DFT results

[TASK] CuC2N2Se2 [P-1, No. 2], at the lattice parameters of CuC2N2S2: largest atomic spin magnetic moment = 0.475 Bohr magnetons
[DFT-PBEsol] Gd6TeO12 [R-3]: largest atomic spin magnetic moment = 6.835 Bohr magnetons
[rVV10] CoC2N2S2 [C2/m], at 0.5 GPa: largest atomic spin magnetic moment = 0.783 Bohr magnetons [observed: CoC2N2S2 (C2/m) at ambient pressure: ordered moment 3.018 μB (for Co, 1.5 K, powder neutron diffraction)]
[DFT (LDA)] RhO2F6 [P-1, No. 2], P = 2 GPa: largest atomic spin magnetic moment = 1.224 Bohr magnetons
[PBEsol+SOC] barium strontium manganese oxide Ba2SrMn2O8 [R-3m, No. 166]: largest atomic spin magnetic moment = 1.563 Bohr magnetons, largest absolute orbital contribution to an atom's magnetic moment = 0.033 Bohr magnetons
[DFT-HSE06] NaTlFe2Te4 [C2]: largest atomic spin magnetic moment = 3.376 Bohr magnetons
[DFT-PBEsol] barium lanthanum ruthenium oxide Ba2LaRuO6 [P-1, No. 2] (remark: not the ground state): largest atomic spin magnetic moment = 1.666 Bohr magnetons [observed: ordered moment 1.96 μB (powder, for Ru, neutron diffraction)]
[HISS] copper cobalt chromium oxide Cu2CoCrO4 [C2/m, No. 12], (001) biaxial strain, ε = -2.4%: largest atomic spin magnetic moment = 2.560 Bohr magnetons, strain-induced change in total energy = 13.09 meV/atom, mean biaxial stress (tension positive) = -8.793 GPa
[r2SCAN+rVV10] CrHfSi2C4 [P3m1, No. 156], at the lattice parameters of HfTaSi2C4: largest atomic spin magnetic moment = 2.045 Bohr magnetons
[HSE03] sodium cerium sulfide NaCeS2 [R-3m, No. 166]: largest atomic spin magnetic moment = 0.981 Bohr magnetons
[BLYP] SrMoF6 [P312]: largest atomic spin magnetic moment = 1.064 Bohr magnetons
[rSCAN] Ru-Cd compound RuCd2 [P4/mmm, No. 123]: largest atomic spin magnetic moment = 0.573 Bohr magnetons